With SevenNet-l3i5+D3(BJ) (machine-learned potential), we obtain for In2GaAlS6 in R3 an incompressibility of 83 GPa.

With MACE-MPA-0 (machine-learned potential), we obtain for TiIrO4 in Cmmm an incompressibility of 207 GPa.

With PET-MAD-S 1.6 (machine-learned potential), we obtain for Pb2InVO6 in P4/mmm an incompressibility of 158 GPa.

Measurements on Fe0.60Ni0.40 (alloy, Fm-3m) find a bulk modulus of 129 GPa (paramagnetic-state modulus). With MACE-MPA-0 (machine-learned potential), we obtain for Ni2Fe3 in Immm an incompressibility of 156 GPa.

With PET-OMat-S+D3(BJ) (machine-learned potential), we obtain for TlGaSeTe in P-6m2 an incompressibility of 27 GPa.

With MACE-MPA-0 (machine-learned potential), we obtain for LiSnNO in Pca2_1 an incompressibility of 63 GPa.

Calculations on MgPb3 in P-6m2 with PBE yield an incompressibility of 38 GPa.

Calculations on PbTaCSn in P3m1 with PET-OMat-S (machine-learned potential) yield an incompressibility of 61 GPa.

As measured, CdO (Fm-3m) has a bulk modulus of 147 GPa (powder, high-pressure X-ray diffraction). With PBEsol+U, we obtain for zinc-blende CdO an incompressibility of 105 GPa.

Calculations on MnFeRuNi5 in Pmm2 with PET-OMat-S (machine-learned potential) yield an incompressibility of 171 GPa.

In the lab, Ge (Fd-3m) shows a bulk modulus of 77.2 GPa (diamond, 298 K). Calculations on diamond-cubic Ge in Fd-3m with PBEsol yield an incompressibility of 67 GPa.

Calculations on Mn2CoPt in P4/mmm with SevenNet-l3i5 (machine-learned potential) yield an incompressibility of 178 GPa.

Measurements on TiN (Fm-3m) find a bulk modulus of 318 GPa (rock-salt). With PBE, we obtain for rock-salt TiN an incompressibility of 279 GPa.

With PBEsol, we obtain for MoAg in P-6m2 an incompressibility of 193 GPa.

Experimentally, unstrained HfN (Fm-3m) has a bulk modulus of 260 GPa. Calculations on δ-HfN (lattice parameters set to ScN values) with PBE yield an incompressibility of 295 GPa.

Experimentally, PbTe (Fm-3m) has a bulk modulus of 45.6 GPa (rock salt, 0 K, ultrasonic wave velocity in single crystal). Calculations on B1 PbTe with LDA yield an incompressibility of 49 GPa.

With MACE-MPA-0 (machine-learned potential), we obtain for In2GaAlSb4 in Pmm2 an incompressibility of 46 GPa.

Calculations on AgCu7O4 in R-3m with PBEsol yield an incompressibility of 115 GPa.

With PET-OMat-S (machine-learned potential), we obtain for TiSn3S8 in R-3m an incompressibility of 38 GPa.

With GFN1-xTB (tight binding), we obtain for ordered AlP0.25As0.75 in R3m an incompressibility of 68 GPa.

Experiment gives Lu2O3 (Ia-3) a bulk modulus of 139 GPa (293 K). With PBEsol, we obtain for hexagonal Lu2O3 (remark: doubtful) an incompressibility of 163 GPa.

Calculations on TaMo in Cmmm with EAM (force field) yield an incompressibility of 232 GPa.

Calculations on TiNiSb in F-43m with PBEsol yield an incompressibility of 143 GPa.

With PET-OMat-S (machine-learned potential), we obtain for ScGa2Al3N6 in Cm an incompressibility of 171 GPa.

Calculations on TiMoCoPt in F-43m with PET-OMat-S (machine-learned potential) (remark: not the ground state) yield an incompressibility of 195 GPa.

Experiment gives Cu (Fm-3m) a bulk modulus of 140 GPa (cold-drawn). Calculations on Cu in Fm-3m with GFN1-xTB (tight binding) yield an incompressibility of 72 GPa.

Calculations on 2H-NbTe2 with rVV10 yield an incompressibility of 37 GPa.

With MACE-MPA-0 (machine-learned potential), we obtain for Hf2ZrSn3N8 in P1 an incompressibility of 75 GPa.

With SevenNet-0 (machine-learned potential), we obtain for ordered Hf0.5Zr0.5N in P4/mmm an incompressibility of 270 GPa.

With PBEsol, we obtain for NaBS2 in P2_1/c an incompressibility of 19 GPa.

Calculations on PbSi6C4Ge3 in R3m with MACE-MPA-0 (machine-learned potential) (remark: doubtful: it relaxed to a cell whose proportions differ from the given one's by over 8%) yield an incompressibility of 79 GPa.

Experimentally, MgTiO3 (R-3) has a bulk modulus of 161 GPa (single crystal, high-pressure single-crystal X-ray diffraction). Calculations on MgTiO3 in Pm-3m with PBE+U yield an incompressibility of 180 GPa.